compound, space group, case, method, remark, result, lab value
Cu2CdGeO4, P2/c, -, r2SCAN, -, bulk modulus B0 143 GPa, -
Ag6GaGe, P-6m2, slab: large, r2SCAN, −1.51 eV on another face, ΔE_HCOO* (r2SCAN) -1.03 eV, -
Ag₅Ta₄O₁₂, F4̄3m, -, r2SCAN, -, formation enthalpy -2.02 eV atom⁻¹, -
Zn9In(CN2)10, P1, no spin, r2SCAN, -, formation enthalpy -0.11 eV atom⁻¹, -
Y₂MgGeO₆, R3, -, r2SCAN, -, density ρ 5.58 g/cm^3; energy above the lowest-energy combination of other phases 51 meV atom⁻¹; E_coh per atom 6.18 eV atom⁻¹, -
Ca₅SnS₆, P3̄m1, -, HSE06+D3, -, theoretical direct gap Eg^dir 2.57 eV; theoretical Eg^SOC 2.20 eV; density ρ 3.16 g/cm^3; energy above the lowest-energy combination of other phases 34 meV atom⁻¹, -
CsK₂Sb, P3̄m1, (0001) surface plane, "HSE06, as a correction to r2SCAN+rVV10", -, HSE06 depth of the valence band maximum below the vacuum level 2.00 eV; depth of the HSE06 conduction band edge below the vacuum level at the most stable surface 0.94 eV, "CsK2Sb (Fm-3m): ionisation energy = 1.9 eV (film, photoemission threshold); CsK2Sb (cubic, Fm-3m): electron affinity = 1.1 eV (p-type)"
Al2CS, P-4m2, -, r2SCAN, -, net magnetic moment μ 0.00 Bohr magnetons per atom, -
chalcopyrite MgGeAs₂, -, -, derived from a search for surface states (r2SCAN), may differ on a face or cut of like energy, semilocal Eg(surface)/Eg(bulk) 73 %, -
Pd₈BrF₁₅, R3, -, r2SCAN0, -, formation enthalpy -1.56 eV atom⁻¹, -
CuInSe2, P2/m, -, r2SCAN+rVV10, -, density ρ 5.90 g/cm^3; E_coh per atom 3.48 eV atom⁻¹, "CuInSe2 (I-42d): cohesive energy = 3.239 eV per atom (mass spectrometry); CuInSe2 (chalcopyrite, I-42d): density = 5.77 g/cm³"
LiFeO₂, C2/m, -, r2SCAN, -, volume per atom 9.2 Å^3/atom, -
Hf₃Si₂S, Pmmn, -, r2SCAN, -, bulk modulus B0 151 GPa, -
Zn₂SiS₄, I4̄2m, -, HSE06, -, theoretical bandgap 4.11 eV, -
B₆TeO₁₂, R3̄, -, r2SCAN, -, theoretical bandgap 4.89 eV, -
Ba8HfIr4Ta3O24, Pm-3m, -, r2SCAN, -, net magnetic moment μ 0.03 Bohr magnetons per atom, -
Co₅Ga₄As₂, R3̄m, (0001) surface plane, r2SCAN, -, vacuum work function 4.90 eV, -
Fe₄CoGa₄, I4/mmm, -, r2SCAN, -, bulk modulus B0 140 GPa, -
Ca3NF3, Pm-3m, -, r2SCAN, -, bulk modulus B0 82 GPa, -
LaCo4AlO3N, P4mm, elements: metals, r2SCAN, another defect is cheaper, lowest antisite pair formation energy 3.04 eV, -
MgPH, Pnma, -, HSE06, -, theoretical direct gap Eg^dir 2.81 eV; density ρ 1.72 g/cm^3, -
Ca₇Mn₈SbTe₈O₄₈, P1, -, r2SCAN+U, -, volume per atom 12.5 Å^3/atom, -
In₂Cr₂Ti₄N₅, P3̄m1, "neutral indium vacancy defect (Vac_In), In-rich", r2SCAN, -, defect formation enthalpy ΔHf 0.30 eV, -
Na₂Ni₃Ge₄, P3̄m1, "(0001) surface plane, no spin", r2SCAN+rVV10, -, vacuum work function 2.72 eV, -
Ti₃Pt₂C₂, R3̄m, -, r2SCAN, -, density ρ 10.49 g/cm^3; energy above the lowest-energy combination of other phases 92 meV atom⁻¹; E_coh per atom 6.70 eV atom⁻¹; D(EF) 0.41 per eV per atom, -
FeGeSi₃₀, P1, -, r2SCAN, -, volume per atom 20.0 Å^3/atom, -
La4ThSe4S4, I-4, -, r2SCAN+rVV10, -, formation enthalpy -2.35 eV atom⁻¹, -
LaPt₄Hg, F4̄3m, (110) surface plane, r2SCAN, -, γ_surf 1.37 J/m², -
MnTa₃O₆, Immm, (101) surface plane, r2SCAN, -, γ_surf 0.88 J/m², -
Hf₂TiN₃, I4/mmm, dilute limit of O doping, r2SCAN, -, enthalpy of solution of O substituting for N -4.22 eV; N-site substitutional solution enthalpy of O at solute saturation 1.03 eV; volume change per O atom substituting for N 0.7 Å3, -
KCuPtS3, P-31m, -, r2SCAN, -, shear elastic modulus 30 GPa; Young's modulus E 78 GPa, -
KVO₂(OH)₂, P2₁, -, r2SCAN, -, electron polaron level below the CBM 3.52 eV; EST (electron) 1.59 eV; V-site electron polaron level below the conduction band edge 3.52 eV, -